Simulation summary

Compound & Symmetry & System & lab value & Theory & Electron work function [eV] \\
\hline
Ag2Ga & P-62m & (30-32) surface & - & r²SCAN & 4.33 \\
RbCoNiAl9 & P-6m2 & (11-20) surface, no spin & - & r²SCAN & 3.90 \\
inverse perovskite La$_3$InO & - & (110) facet & - & r²SCAN & 2.70 \\
Ti$_2$Al & No. 140 & (310) facet & - & r²SCAN & 3.78 \\
PrFeGe$_3$ & No. 107 & (100) facet & - & r²SCAN & 3.79 \\
tin diselenide (SnSe$_2$) & No. 140 & (110) facet & SnSe2 (1T (CdI2-type), P-3m1): work function = 5.35 eV (film, (001) face, UPS) & r2SCAN+rVV10 & 4.19 \\
ScRh3B & Pm-3m & (310) surface & - & r²SCAN & 4.43 \\
AgS2 & Pa-3 & (100) surface & - & r²SCAN & 5.31 \\
CoP & Pnma & (210) surface & - & r²SCAN & 5.20 \\
V3Ga2N & P4132 & (110) surface & - & r²SCAN & 4.39 \\
omega-tungsten diboride & - & (10$\bar{1}$2) facet & - & GGA-PBEsol & 4.80 \\
Sc$_4$Pd$_3$In & No. 166 & (01$\bar{1}$5) facet & - & r²SCAN & 3.65 \\
Ti3Si4 & Cmcm & (001) surface & - & r²SCAN & 4.42 \\
Sc$_2$Au$_2$Sn & No. 127 & (201) facet & - & r²SCAN & 3.68 \\
Ca$_5$Pt$_3$ & No. 140 & (101) facet & - & r2SCAN+rVV10 & 2.92 \\
OsVTe$_3$ & No. 11 & (301) facet & - & r2SCAN+rVV10 & 4.52 \\
Ba$_4$O$_3$ & No. 166 & (01$\bar{1}$5) facet & - & r²SCAN & 2.51 \\
Fe$_5$Ge & No. 12 & (11$\bar{2}$) facet & - & r²SCAN & 4.64 \\
Th$_2$Al & No. 140 & (112) facet & - & r²SCAN & 3.27 \\
ScHf$_3$S$_6$ & No. 12 & (131) facet & - & r2SCAN+rVV10 & 3.84 \\
CaPtAl$_6$ & No. 123 & (102) facet & - & r²SCAN & 4.33 \\
CaCu5-type ThNi$_5$ & - & (21$\bar{3}$1) facet & - & r²SCAN & 4.01 \\
CuAsSe & No. 62 & (010) facet & - & r²SCAN & 5.19 \\
Ta4Cu3 & P6/mmm & (10-11) surface & - & r²SCAN & 4.04 \\